Simulation summary

With r2SCAN+rVV10, we obtain for tetragonal Bi3Ba5O [I4/mcm] (remark: without LO-TO splitting) a highest phonon wavenumber at q = 0 (without LO–TO splitting) of 310 cm⁻¹.

Calculations on orthorhombic VAgRb2S4 [Fddd] with r2SCAN+rVV10 (remark: without LO-TO splitting) yield a highest phonon wavenumber at q = 0 (without LO–TO splitting) of 480 cm⁻¹.

Calculations on CsSiB3O7 [Pna21] with r²SCAN (remark: without LO-TO splitting) yield a highest phonon wavenumber at q = 0 (without LO–TO splitting) of 1522 cm⁻¹.

With r2SCAN+U, we obtain for tetragonal WMnZnO6 [P4_2nm] (remark: without LO-TO splitting) a highest phonon wavenumber at q = 0 (without LO–TO splitting) of 874 cm⁻¹.

Calculations on triclinic CuCo2As2O8 [P-1] with r2SCAN+U (remark: without LO-TO splitting) yield a highest phonon wavenumber at q = 0 (without LO–TO splitting) of 863 cm⁻¹.

With r2SCAN+rVV10, we obtain for orthorhombic Cd2HgTe2Se [Cmc2_1] (remark: without LO-TO splitting) a highest phonon wavenumber at q = 0 (without LO–TO splitting) of 185 cm⁻¹.

Calculations on rhombohedral Ga2SrP2 [R-3m] with r²SCAN (remark: without LO-TO splitting) yield a highest phonon wavenumber at q = 0 (without LO–TO splitting) of 318 cm⁻¹.

Calculations on M'-TaYO4 [P2/c] with r²SCAN (remark: without LO-TO splitting) yield a highest phonon wavenumber at q = 0 (without LO–TO splitting) of 815 cm⁻¹. Experiment gives it a highest zone-centre phonon of 818 cm⁻¹ (M' (modified monoclinic), powder, Raman-active modes only, Raman spectroscopy).

Calculations on rhombohedral InSbTe3 [R3m] with r2SCAN+rVV10 (remark: without LO-TO splitting) yield a highest phonon wavenumber at q = 0 (without LO–TO splitting) of 169 cm⁻¹.

With r²SCAN, we obtain for hexagonal AuNi3YB [P6/mmm] (remark: without LO-TO splitting) a highest phonon wavenumber at q = 0 (without LO–TO splitting) of 638 cm⁻¹.

Calculations on rhombohedral TlClO3 [R3m] with r²SCAN (remark: without LO-TO splitting) yield a highest phonon wavenumber at q = 0 (without LO–TO splitting) of 929 cm⁻¹.

With r²SCAN, we obtain for tetragonal CaSr2PN [P4/mmm] (remark: has imaginary modes; without LO-TO splitting) a highest phonon wavenumber at q = 0 (without LO–TO splitting) of 323 cm⁻¹.

With r2SCAN+rVV10, we obtain for monoclinic Ca3Sr2Sb4 [P2_1/c] (remark: without LO-TO splitting) a highest phonon wavenumber at q = 0 (without LO–TO splitting) of 214 cm⁻¹.

With r2SCAN+rVV10, we obtain for tetragonal CuTlSe [P4/nmm] (remark: without LO-TO splitting) a highest phonon wavenumber at q = 0 (without LO–TO splitting) of 169 cm⁻¹.

With r2SCAN+rVV10, we obtain for triclinic SrInBF6 [P1] (remark: without LO-TO splitting) a highest phonon wavenumber at q = 0 (without LO–TO splitting) of 1114 cm⁻¹.

Calculations on tetragonal Bi4Ni4Zr3 [I-42m] with r²SCAN (remark: without LO-TO splitting) yield a highest phonon wavenumber at q = 0 (without LO–TO splitting) of 222 cm⁻¹.

With r²SCAN, we obtain for In3GeO6 [Cmc21] (remark: without LO-TO splitting) a highest phonon wavenumber at q = 0 (without LO–TO splitting) of 699 cm⁻¹.

With r2SCAN+U, we obtain for ZnNi4O5 [C2/m] (remark: without LO-TO splitting) a highest phonon wavenumber at q = 0 (without LO–TO splitting) of 524 cm⁻¹.

With r²SCAN, we obtain for rhombohedral RhYBa3O6 [R-3c] (remark: without LO-TO splitting) a highest phonon wavenumber at q = 0 (without LO–TO splitting) of 546 cm⁻¹.

Calculations on schaurteite (Ca3Ge(SO4)2(OH)6·3H2O) with r²SCAN (remark: without LO-TO splitting) yield a highest phonon wavenumber at q = 0 (without LO–TO splitting) of 3610 cm⁻¹.

Calculations on monoclinic ordered Cd0.5Zn0.5Te0.5Se0.5 [Cc] with r2SCAN+rVV10 (remark: without LO-TO splitting) yield a highest phonon wavenumber at q = 0 (without LO–TO splitting) of 211 cm⁻¹.

Calculations on orthorhombic Cu3SbS4 [Pmn2_1] with r²SCAN (remark: without LO-TO splitting) yield a highest phonon wavenumber at q = 0 (without LO–TO splitting) of 330 cm⁻¹. When Cu3SbS4 (I-42m) is measured, the highest zone-centre phonon is 344 cm⁻¹ (film, Raman).

With r²SCAN, we obtain for monoclinic PdP2O7 [P2_1/c] (remark: without LO-TO splitting) a highest phonon wavenumber at q = 0 (without LO–TO splitting) of 1173 cm⁻¹.

With r²SCAN, we obtain for orthorhombic ZnBaO2 [Cmcm] (remark: without LO-TO splitting) a highest phonon wavenumber at q = 0 (without LO–TO splitting) of 644 cm⁻¹.